According to PET-OMAD-S (machine-learned potential), half-Heusler ZrRuSb has a Hill-averaged shear modulus GH of 24.72 GPa, a VRH-averaged elastic modulus E of 69.77 GPa, a C11 of 180.3 GPa, a C12 of 106.2 GPa, a C44 of 18.75 GPa and a Poisson's ratio (Voigt–Reuss–Hill average) of 0.411.

Experiment gives Ti (P63/mmc) a shear modulus of 43.8 GPa (293 K, isotropic aggregate). Experiment gives Ti (P63/mmc) at ambient pressure a Young's modulus of 103 GPa and a C11 of 160 GPa (experimental value quoted from Landolt-Börnstein). Experiment gives Ti (hcp alpha, P63/mmc) at ambient pressure a C12 of 92 GPa (single crystal, ultrasonic) and a C33 of 181 GPa (single crystal, ultrasonic). Experiment gives Ti (hcp, P63/mmc) at ambient pressure a C13 of 69 GPa. At the PET-OMAD-S (machine-learned potential) level, alpha-titanium (at 15 gigapascals) shows a Hill-averaged shear modulus GH of 26.53 GPa, a VRH-averaged elastic modulus E of 75.32 GPa, a C11 of 185.8 GPa, a C12 of 162.2 GPa, a C13 of 111.4 GPa and a C33 of 260.6 GPa.

According to PET-OMat-S (machine-learned potential), IrPtAg₂ in P4/mmm has a Hill-averaged shear modulus GH of 41.05 GPa, a VRH-averaged elastic modulus E of 113.6 GPa, a C11 of 274.0 GPa, a C12 of 118.5 GPa, a C13 of 128.6 GPa and a C33 of 190.9 GPa.

At the PET-OMAD-S (machine-learned potential) level, InGaN₂ in R3m shows a Hill-averaged shear modulus GH of 67.84 GPa, a VRH-averaged elastic modulus E of 176.6 GPa, a C11 of 249.2 GPa, a C12 of 96.71 GPa, a C13 of 85.63 GPa and a C33 of 303.4 GPa.

At the GGA-PBEsol level, Zn₂TeSe in P-4m2 shows a Hill-averaged shear modulus GH of 25.18 GPa, a VRH-averaged elastic modulus E of 65.62 GPa, a highest Gamma-point phonon wavenumber of the calculated cell of 195.9 cm-1, an energy of mixing ΔE_mix (reference states: ZnSe and ZnTe, both in space group F-43m) of 22.82 meV atom⁻¹, a Poisson's ratio (Voigt–Reuss–Hill average) of 0.303 and a polycrystalline longitudinal sound velocity of 3.998 km/s.

At the PET-MAD-S 1.6 (machine-learned potential) level, NbWMo₂ in Fm-3m shows a Hill-averaged shear modulus GH of 95.91 GPa, a VRH-averaged elastic modulus E of 244.7 GPa, a C11 of 318.3 GPa, a C12 of 113.5 GPa, a C44 of 91.81 GPa and a Poisson's ratio (Voigt–Reuss–Hill average) of 0.276.

At the PBE+D3(BJ) level, NaZn3 in Pm-3m shows a Hill-averaged shear modulus GH of 18.88 GPa, a VRH-averaged elastic modulus E of 49.71 GPa, a C11 of 61.34 GPa, a C12 of 37.14 GPa, a C44 of 25.43 GPa and a Poisson's ratio (Voigt–Reuss–Hill average) of 0.317.

At the PET-OMAD-S (machine-learned potential) level, NiRu in P4/mmm shows a Hill-averaged shear modulus GH of 126.7 GPa, a VRH-averaged elastic modulus E of 329.0 GPa, a C11 of 410.6 GPa, a C12 of 216.0 GPa, a C13 of 210.1 GPa and a C33 of 364.4 GPa.

At the MACE-MPA-0 (machine-learned potential) level, WGeSi in I4mm shows a Hill-averaged shear modulus GH of 149.7 GPa, a VRH-averaged elastic modulus E of 364.1 GPa, a C11 of 388.1 GPa, a C12 of 154.4 GPa, a C13 of 107.2 GPa and a C33 of 409.3 GPa.

At the GGA-PBEsol level, tetragonal zirconium(II) hydride (at 15 gigapascals) (remark: doubtful) shows a Hill-averaged shear modulus GH of 43.94 GPa, a VRH-averaged elastic modulus E of 122.6 GPa, a C44 of 46.08 GPa, a Poisson's ratio (Voigt–Reuss–Hill average) of 0.395, a polycrystalline longitudinal sound velocity of 6.328 km/s and a vt (polycrystal) of 2.634 km/s.

In experiments on unstrained Mg2Si (Fm-3m), the shear modulus is 47.6 GPa (single crystal, isotropic average of measured single-crystal elastic constants) and the Poisson's ratio is 0.18. In experiments on unstrained Mg2Si (antifluorite, Fm-3m), the Young's modulus is 120 GPa. According to GGA-PBEsol, antifluorite dimagnesium silicide (-1.6% uniaxial deformation along [111]) has a Hill-averaged shear modulus GH of 45.00 GPa, a VRH-averaged elastic modulus E of 107.3 GPa, an E_strained − E_unstrained of 1.932 meV atom⁻¹, a uniaxial stress (+ tensile, − compressive) of -1.795 GPa, a Poisson's ratio (Voigt–Reuss–Hill average) of 0.193 and a polycrystalline longitudinal sound velocity of 7.622 km/s.

According to GGA-PBEsol, Ge₃Si in P-4m2 has a Hill-averaged shear modulus GH of 53.31 GPa, a VRH-averaged elastic modulus E of 129.2 GPa, a C11 of 153.8 GPa, a C12 of 22.46 GPa and a C13 of 48.48 GPa.

At the GGA-PBEsol level, CaAlSiH in P3m1 (under biaxial strain of -1% in the (0001) plane) shows a Hill-averaged shear modulus GH of 42.36 GPa, a VRH-averaged elastic modulus E of 103.0 GPa, a C11 of 165.5 GPa, a C12 of 56.69 GPa and a C13 of 29.74 GPa.

According to GGA-PBEsol, Cd₂HgSSe₂ in I-4m2 has a Hill-averaged shear modulus GH of 15.34 GPa, a VRH-averaged elastic modulus E of 42.10 GPa, a C11 of 81.16 GPa, a C12 of 35.34 GPa, a C13 of 49.12 GPa and a C33 of 65.51 GPa.

At the PET-OMAD-S (machine-learned potential) level, gamma-molybdenum monocarbide (at 2.5 gigapascals) shows a Hill-averaged shear modulus GH of 216.8 GPa, a VRH-averaged elastic modulus E of 534.7 GPa, a C11 of 575.0 GPa, a C12 of 175.6 GPa, a C13 of 189.0 GPa and a C33 of 780.0 GPa.

According to EAM (force field), CoTi₃ in P4/mmm has a Hill-averaged shear modulus GH of 31.74 GPa, a VRH-averaged elastic modulus E of 87.31 GPa, a C11 of 137.5 GPa, a C12 of 94.33 GPa, a C13 of 117.0 GPa and a C33 of 128.9 GPa.

At the rigid-ion Morse (force field) level, titanium orthosilicate (TiSiO₄) in I-4m2 shows a Hill-averaged shear modulus GH of 34.41 GPa, a VRH-averaged elastic modulus E of 93.36 GPa, a C11 of 132.6 GPa, a C12 of 96.38 GPa, a C44 of 52.79 GPa and a Poisson's ratio (Voigt–Reuss–Hill average) of 0.356.

According to PET-OMAD-S (machine-learned potential), Ba₄Se₃S in Pm-3m has a Hill-averaged shear modulus GH of 21.25 GPa, a VRH-averaged elastic modulus E of 54.11 GPa, a highest Gamma-point phonon wavenumber of the calculated cell of 128.6 cm-1, an energy of mixing ΔE_mix (reference states: BaS and BaSe, both in space group Fm-3m) of 8.392 meV atom⁻¹, a Poisson's ratio (Voigt–Reuss–Hill average) of 0.273 and a polycrystalline longitudinal sound velocity of 3.718 km/s.

Measurements on BeO (P63mc) find a shear modulus of 159 GPa (298 K, polycrystal average from single-crystal values), a Young's modulus of 300 GPa (ceramic, sintered), a C11 of 460.6 GPa (single crystal, 300 K), a C12 of 126.5 GPa (wurtzite, single crystal, 298 K, adiabatic) and a C13 of 88.48 GPa (single crystal, 300 K). According to GGA-PBEsol, wurtzite beryllium monoxide in P6₃mc has a Hill-averaged shear modulus GH of 154.1 GPa, a VRH-averaged elastic modulus E of 373.8 GPa, a C11 of 435.9 GPa, a C12 of 125.5 GPa and a C13 of 89.37 GPa.

According to PET-OMAD-S (machine-learned potential), LiPdAl2 in Fm-3m has a Hill-averaged shear modulus GH of 45.42 GPa, a VRH-averaged elastic modulus E of 118.8 GPa, a C11 of 123.4 GPa, a C12 of 92.33 GPa, a C44 of 89.63 GPa and a Poisson's ratio (Voigt–Reuss–Hill average) of 0.307.

Measurements on Li (Im-3m) find a shear modulus of 4.3 GPa (bcc), a Young's modulus of 11.47 GPa (bcc, 83 K), a C11 of 13.5 GPa (bcc, 298 K), a C12 of 11.4 GPa (bcc, 298 K), a C44 of 8.78 GPa (bcc, single crystal, 298 K) and a Poisson's ratio of 0.362 (bcc, 298 K, annealed). According to PET-MAD-S 1.6 (machine-learned potential), Li in Im-3m has a Hill-averaged shear modulus GH of 4.48 GPa, a VRH-averaged elastic modulus E of 11.94 GPa, a C11 of 13.34 GPa, a C12 of 11.06 GPa, a C44 of 10.12 GPa and a Poisson's ratio (Voigt–Reuss–Hill average) of 0.332.

When BN (F-43m) is measured, the shear modulus is 405 GPa (cubic, polycrystal, 298 K), the Young's modulus is 850 GPa (cubic, polycrystal, bulk, 100 nm indent depth, nanoindentation), the C11 is 820 GPa (cubic, 298 K), the C12 is 190 GPa (cubic, 298 K) and the C44 is 480 GPa. According to rev-vdW-DF2, cubic boron nitride has a Hill-averaged shear modulus GH of 383.5 GPa, a VRH-averaged elastic modulus E of 858.1 GPa, a C11 of 781.7 GPa, a C12 of 172.0 GPa and a C44 of 447.1 GPa.

Experiment gives Si (Fd-3m) a shear modulus of 65.97 GPa (298 K) and a Young's modulus of 162 GPa. According to GGA-PBEsol, 2H-elemental silicon has a Hill-averaged shear modulus GH of 60.44 GPa, a VRH-averaged elastic modulus E of 149.2 GPa, a C11 of 184.6 GPa, a C12 of 54.66 GPa and a C13 of 37.81 GPa.

Experiment gives InN (P63mc) a C12 of 104 GPa (298 K). Experiment gives InN (P63mc) a C11 of 225 GPa (film, grazing-incidence inelastic x-ray scattering), a C13 of 108 GPa (film, grazing-incidence inelastic x-ray scattering) and a C33 of 265 GPa (film, grazing-incidence inelastic x-ray scattering). At the GGA-PBEsol level, wurtzite InN in P63mc shows a Hill-averaged shear modulus GH of 54.20 GPa, a VRH-averaged elastic modulus E of 143.6 GPa, a C11 of 215.8 GPa, a C12 of 107.7 GPa, a C13 of 88.95 GPa and a C33 of 223.0 GPa.